DFT results

With MACE-MPA-0 (machine-learned potential), we obtain for zinc silicon diphosphide (ZnSiP$_{2}$) (space group P4/mmm) a formation enthalpy of 0.43 eV/atom. When ZnSiP2 (I-42d) is measured, the formation enthalpy is -123.9 kJ/mol.

With rev-vdW-DF2, we obtain for cesium thallium trichloride (CsTlCl$_{3}$) (space group Fm$\bar{3}$m) a calculated band gap of 0.96 eV. In the lab, CsTlCl3 (double perovskite) shows a band gap of 2.5 eV (indirect).

Calculations on Fe1 S1 Te1 (space group P2$_{1}$/c) (uniaxial strain ε = -1% along [010]) with PET-OMAD-S (machine-learned potential) yield a volume per atom of 16.6 Å³/atom.

With optB88-vdW, we obtain for α-germanium(II) telluride (space group R3m) a lowest q = 0 optical phonon frequency ν$_{opt}$ (minus sign if imaginary) of 118.9 cm-1.

Calculations on CdHgTe2 (space group R3m) (+3% uniaxial strain along [0001]) with PET-OMat-S (machine-learned potential) yield a volume per atom of 37.2 Å³/atom.

Calculations on TiAg (space group P4/nmm) with DFT-LDA yield a lowest q = 0 optical phonon frequency ν$_{opt}$ (minus sign if imaginary) of 148.6 cm-1.

With DFT-LDA, we obtain for Bi2 Ge1 Te4 (space group R$\bar{3}$m) a m$_{e}$* of 0.12 m0.

Calculations on tin(II) oxide (SnO) (space group Pmn2$_{1}$) (biaxially strained by -2% in the (010) plane) with r2SCAN+rVV10 yield a volume per atom of 18.4 Å³/atom. Measurements on unstrained SnO (P4/nmm) find a volume of 17.48 Å³/atom (diffraction).

With PBE+D3(BJ), we obtain for AlB5N6 (space group Amm2) (at 3 GPa) a volume per atom of 9.1 Å³/atom.

Calculations on Al2 Co1 Nb1 (space group I$\bar{4}$m2) with GGA-PBEsol yield a density of 6.037 g/cm^3, an average distance from each atom to its closest neighbor of 2.692 angstrom, a unit cell dimension a of 3.807 angstrom, a unit-cell edge length c of 7.811 angstrom and a ⟨d$_{NN}$⟩ (Co site, 12-fold coordination) of 2.715 angstrom.

Calculations on Al6 As3 P1 Sb2 (space group P3m1) (external pressure of 6 GPa) with GGA-PBE yield a volume per atom of 23.2 Å³/atom.

Calculations on Ta3Nb3Pb2 (space group R32) with r2SCAN+rVV10 yield a density of states N(E) averaged over approximately E$_{F}$ ± 0.2 eV of 1.035 states/eV per atom.

With GGA-PBEsol, we obtain for Pd2BiSb (space group P-6m2) a formation enthalpy of -0.38 eV/atom.

With PBE+D3(BJ), we obtain for Al2 S1 Se1 (space group R3m) a lowest q = 0 optical phonon frequency ν$_{opt}$ (minus sign if imaginary) of 73.68 cm-1, a mean high-frequency relative permittivity of 6.413, a static refractive index n(0) averaged over directions of 2.532 and a linear birefringence (e-ray index minus o-ray index) of -0.319.

With HSE06@PBE, we obtain for hafnium zirconate (HfZrO$_{4}$) (space group P$\bar{4}$m2) (+3% uniaxial deformation along [110], cell otherwise fixed) a calculated band gap of 5.97 eV.

Calculations on As1 B2 N1 (space group R3m) with GGA-PBE (remark: without LO-TO splitting) yield a maximum zone-center phonon frequency (no LO-TO splitting) of 951 cm-1.

Calculations on Heusler FeCo2In (space group Fm-3m) (at 6 GPa) with GGA-PBE yield an average Fermi velocity of 5.597 10⁵ m/s and a max. atomic spin moment m$_{s}$ of 2.792 μ_B.

With r2SCAN meta-GGA, we obtain for CrB-type CaSi (space group Cmcm) (at 4 GPa) a density of states N(E) averaged over approximately E$_{F}$ ± 0.2 eV of 0.377 states/eV per atom.

Calculations on YAl4N5 (space group R-3m) (-1% biaxial strain in the (10-10) plane) with GGA-PBE yield an E$_{strained}$ − E$_{unstrained}$ of 3.060 meV/atom and a direction-averaged in-plane stress σ$_{ip}$ (positive for tension) of -5.025 GPa.

With GGA-PBE, we obtain for Al2 C2 La3 Ti3 (space group P4mm) a unit cell dimension a of 4.527 angstrom, a unit-cell edge length c of 9.955 angstrom, a density of 5.196 g/cm^3 and an average distance from each atom to its closest neighbor of 2.364 angstrom.

With GGA-PBE, we obtain for La2 Lu1 O6 Y1 (space group P2$_{1}$/c) (biaxially strained by +1% in the (001) plane) an E$_{strained}$ − E$_{unstrained}$ of 2.140 meV/atom and a direction-averaged in-plane stress σ$_{ip}$ (positive for tension) of 2.374 GPa.

Calculations on Al1 Bi1 O6 Y2 (space group Fm$\bar{3}$m) with GGA-PBE yield a formation enthalpy of -2.13 eV/atom.

With GGA-PBEsol, we obtain for Nb1 O5 Ta1 (space group Pm) (uniaxial strain ε = +1% along [001]) a m$_{e}$* of 0.65 m0.

With MACE-MPA-0 (machine-learned potential), we obtain for Ga2 S1 Se1 (space group R3m) (remark: doubtful: it includes the strain energy of another functional's geometry) a formation enthalpy of -0.60 eV/atom.